## zinc-blende AlP [F-43m]
DFT-HSE06 results
calculated minimum vertical band gap: 4.184 eV
experiment: smallest direct gap = 3.63 eV (zincblende, 4 K, optical)

## GaAl2P2Sb [I-4m2], +3% biaxial strain in the (001) plane, other dimensions held
MS2 results
calculated minimum vertical band gap: 1.431 eV

## h-BN [P63/mmc], +1.2% shear strain between [11-20] and [0001]
rVV10 results
calculated minimum vertical band gap: 4.550 eV
experiment: BN (hexagonal layered, P63/mmc): smallest direct gap = 6.36 eV (film, 300 K, photocurrent excitation spectroscopy)

## cubic NaBaYWO6 [F-43m, No. 216]
DFT-HSE06 results
calculated minimum vertical band gap: 3.968 eV

## monoclinic Sc3Ga2N5 [C2/m, No. 12], on the lattice of Sc3In2N5
DFT-HSE06 results
calculated minimum vertical band gap: 2.602 eV

## Y2LuAlO6 [R-3], -2% biaxial strain in the (10-10) plane
DFT-HSE06 results
calculated minimum vertical band gap: 5.743 eV

## ZnGaAsS [R3m], +2.25% biaxial strain in the (0001) plane, other dimensions held
DFT-HSE06 results
calculated minimum vertical band gap: 1.763 eV

## B2NP [P3m1], +1.5% biaxial strain in the (11-20) plane
mBJ results
calculated minimum vertical band gap: 1.529 eV

## tetragonal KCuC2 [P4/mmm, No. 123]
DFT-PBEsol results
calculated minimum vertical band gap: 1.819 eV

## tetragonal Ag2InBS4 [I-4, No. 82], +3% biaxial strain in the (001) plane, other dimensions held
PBEsol+D3 results
calculated minimum vertical band gap: 1.022 eV

## tetragonal BaWSe4 [I4_1/a, No. 88]
B3LYP results
calculated minimum vertical band gap: 2.151 eV

## orthorhombic Ca2Cd2AsS2Cl [Imm2, No. 44]
DFT-HSE06 results
calculated minimum vertical band gap: 1.322 eV

## rhombohedral Sn2GeSi2 [R-3m, No. 166], +0.8% biaxial strain in the (0001) plane
DFT-HSE06 results
remark: doubtful
calculated minimum vertical band gap: 0.407 eV

## tetragonal CaSiN2 [I-42d, No. 122]
DFT-r2SCAN results
calculated minimum vertical band gap: 4.660 eV
experiment: CaSiN2 (Pbca): optical gap = 4.5 eV (at an unstated temperature, by diffuse reflectance)

## tetragonal AuBiOTe [P4/nmm, No. 129], on the lattice of AgBiOTe
DFT-HSE06 results
calculated minimum vertical band gap: 0.710 eV

## orthorhombic SBr [Aea2, No. 41], at 6 GPa
r²SCAN+rVV10 results
calculated minimum vertical band gap: 1.990 eV

## tetragonal Cs2RbTlCl4 [I4/mmm, No. 139], +2% uniaxial strain along [001], other dimensions held
DFT-HSE06 results
calculated minimum vertical band gap: 4.991 eV
strain energy per atom: 1.431 meV atom⁻¹
longitudinal stress in uniaxial tension (+) or compression (−): 0.543 GPa

## rhombohedral ZrSn2Se6 [R-3, No. 148], on the lattice of TiSn2Se6
r²SCAN+D3(BJ) results
remark: doubtful: it relaxed to a cell whose proportions differ from the given one's by over 8%
calculated minimum vertical band gap: 0.743 eV

## monoclinic In2Sc3N5 [C2/m, No. 12], on the lattice of Y2Sc3N5
r²SCAN+rVV10 results
calculated minimum vertical band gap: 1.718 eV

## monoclinic SnGeSe4 [C2/m, No. 12], -0.75% biaxial strain in the (100) plane
N12-SX results
calculated minimum vertical band gap: 1.038 eV

## trigonal ZrSn2S3Se3 [P3m1, No. 156]
HSE06+D3(BJ) results
calculated minimum vertical band gap: 1.579 eV

## rhombohedral RbMg4Sb3 [R-3m, No. 166]
DFT-r2SCAN results
calculated minimum vertical band gap: 1.162 eV

## ScIn2N3 [Cmc21], on the lattice of ScGa2N3
DFT-HSE06 results
calculated minimum vertical band gap: 2.601 eV

## ScNbO4 [C2/m], +2.4% biaxial strain in the (001) plane
evGW0@r²SCAN results
calculated minimum vertical band gap: 5.908 eV
experiment: unstrained ScNbO4 (monoclinic wolframite-type, P2/c): band gap = 4.8 eV (powder, UV-vis diffuse reflectance)

## trigonal Ga4Al2As3P3 [P3m1, No. 156]
DFT-PBEsol results
calculated minimum vertical band gap: 0.982 eV

## monoclinic LaYTl2S4 [P2/m, No. 10]
DFT-r2SCAN results
calculated minimum vertical band gap: 2.239 eV

## orthorhombic LaLuS3 [Cmcm, No. 63]
DD-RSH-CAM results
calculated minimum vertical band gap: 2.371 eV

## tetragonal Zr2N2O [I4/mmm, No. 139], +1.6% biaxial strain in the (001) plane, other dimensions held
DFT (LDA) results
calculated minimum vertical band gap: 1.772 eV

## hexagonal KIF2 [P6_3/mmc, No. 194], +1.5% biaxial strain in the (10-10) plane
DFT-HSE06 results
calculated minimum vertical band gap: 2.992 eV
strain energy per atom: 1.076 meV atom⁻¹
half-trace of the in-plane stress tensor (compression negative): 0.422 GPa

## monoclinic LaAlTe2 [Pm, No. 6], -1.2% uniaxial strain along [001]
SCAN0 results
calculated minimum vertical band gap: 1.617 eV

## tetragonal TiGeO4 [I-4m2, No. 119], +2.4% biaxial strain in the (001) plane, other dimensions held
HSEsol results
calculated minimum vertical band gap: 4.048 eV

## monoclinic MgP4 [P2_1/c, No. 14], at 2.5 GPa
vdW-DF3-opt2 results
calculated minimum vertical band gap: 0.579 eV